Calculated properties

DFT (r2SCAN) gives ilmenite-type manganese metastannate a volume per atom of 12.0 Å³ per atom. As measured, MnSnO3 (R-3) has a volume of 12.02 Å³/atom (diffraction). r²SCAN+rVV10 gives Hg₃Bi₄Sb₂ (space group P1̄, #2) a volume per atom of 30.7 Å³ per atom.